{"compound": "Mo", "space_group": "#229", "system": "+1% uniaxial strain parallel to [111]", "measured": "unstrained Mo (Im-3m): volume = 15.59 Å³/atom (diffraction)", "method": "revPBE", "atomic volume [Å³/atom]": 16.0}